Calculated properties

NaCdIrH6 (space group F-43m), at 7.5 GPa by DFT-PBEsol (remark: without LO-TO splitting) → highest Γ-point phonon frequency 2123 1/cm
Mg4SSeTe2 (space group P3m1) by PET-OMAD-S (machine-learned potential) → G_H 12.37 GPa, Young's modulus (Voigt–Reuss–Hill average) 33.71 GPa, elastic tensor component C11 59.12 GPa, elastic tensor component C12 34.68 GPa, elastic tensor component C13 30.03 GPa, elastic tensor component C33 60.04 GPa
HfPtSe2Te2 (space group Pm) by r²SCAN+D3(BJ) → avg. NN distance at the Pt site (6 neighbors) 2.647 angstrom
KTlI2 (space group R3m), +1.5% [11-20] uniaxial strain by DFT (r2SCAN) → mean atomic volume 44.9 Å³ per atom
VMo3 (space group P4/mmm) by hybrid DFT (HSE06) → mean atomic volume 14.8 Å³ per atom
MgCd2Zn2Te5 (space group R3m) by DFT-PBEsol → hole effective mass (harmonic mean over directions) 0.223 mₑ
IrCu2 (space group P-3m1) by PET-MAD-S 1.6 (machine-learned potential) → elastic tensor component C44 68.37 GPa, Poisson's ratio from the Hill-averaged bulk and shear moduli 0.297, polycrystalline longitudinal sound velocity 4.630 km/s, polycrystalline transverse sound velocity 2.487 km/s, Debye temperature from elastic wave velocities 354.7 K
B3 MgTe, biaxially strained by +0.8% in the (001) plane by DFT-PBEsol → mean atomic volume 33.5 Å³ per atom; vs observed: unstrained MgTe (P63mc): volume = 32.42 Å³/atom (diffraction)
CrGa2S4 (space group P-3m1) by TM → net spin moment 0.52 Bohr magnetons per atom
A15 V3Au (space group Pm-3n), -1.2% biaxial strain in the (001) plane by hybrid DFT (HSE06) (remark: doubtful: the average over energy may be far from the value at the Fermi level itself, and can even change the other way) → mean density of states in a window of roughly ±0.2 eV centred on E_F 0.758 states/eV per atom
In3BN2P2 (space group P-4m2) by DFT (r2SCAN) → Debye temperature from elastic wave velocities 406.4 K
V2CrCo6Al3 (space group Immm) by r²SCAN+rVV10 → mean atomic volume 11.5 Å³ per atom
GaAsSiS (space group P3m1) by PBEsol0 → calculated electronic band gap 2.33 eV
Hg3PClI2 (space group Pm) by PET-MAD-S 1.6 (machine-learned potential) → mean atomic volume 32.3 Å³ per atom
HfZrS3Se (space group Cm) by rVV10 → calculated electronic band gap 0.74 eV
Al2WO6 (space group P-31m) by r²SCAN+D3(BJ)-ATM → static relative permittivity 23.7
B19 VPt (space group Pmma), +3% uniaxial strain along [001] by DFT (r2SCAN) → mean atomic volume 14.2 Å³ per atom; vs observed: unstrained VPt (P4/mmm): volume = 14.08 Å³/atom (diffraction)
Mg2STe (space group R3m) by HISS+SOC → calculated electronic band gap 2.37 eV
Hf2IrAg (space group P4/mmm) by HISS+SOC → calculated electronic band gap 0.00 eV
BP (space group P63/mmc) by DFT-PBEsol → mean density of states in a window of roughly ±0.2 eV centred on E_F 0.255 states/eV per atom, average v_F 10.52 10⁵ m/s, E − E_ZB 1114 meV per atom
Cd3Zn2Se2Te3 (space group Imm2), biaxially strained by -2% in the (010) plane by PET-OMat-S (machine-learned potential) → mean atomic volume 30.1 Å³ per atom
PbTe (space group P6_3/mmc), +1.6% [11-20] uniaxial strain, lateral dimensions fixed by hybrid DFT (HSE06) → frequency of the lowest Γ-point optical mode (negative values denote imaginary frequencies) -34.54 1/cm
Co3Si (space group Pm-3m) by PET-OMat-S (machine-learned potential) → mean atomic volume 10.6 Å³ per atom
Ga4BAs4Sb (space group R3m) by DFT (r2SCAN) (remark: without LO-TO splitting) → highest Γ-point phonon frequency 618 1/cm
ZrOs (space group R-3m) by DFT-PBEsol → mean atomic volume 17.1 Å³ per atom; vs observed: ZrOs (Pm-3m): volume = 17.37 Å³/atom (diffraction)
SrLaCu2As2 (space group P-3m1) by DFT-PBEsol → intrinsic resistivity at 300 K 54.9 μΩ cm
In2Ti2O7 (space group C2/m) by N12 → calculated electronic band gap 3.20 eV
AlInS2Se (space group Cc) by DFT-PBEsol (remark: doubtful) → hole effective mass (harmonic mean over directions) 2.567 mₑ
Al3PAsSb (space group Cm) by PET-OMAD-S (machine-learned potential) → enthalpy of formation -0.35 eV per atom
Mo3As (space group Pm-3n), keeping the Nb3As lattice by HISS → frequency of the lowest Γ-point optical mode (negative values denote imaginary frequencies) 58.38 1/cm
SrSc2Te4 (space group P2/m) by GLLB-SC → conduction-band effective mass 0.47 mₑ
Y2CuGa (space group Fm-3m) by hybrid DFT (HSE06) → mean density of states in a window of roughly ±0.2 eV centred on E_F 0.489 states/eV per atom, average v_F 3.944 10⁵ m/s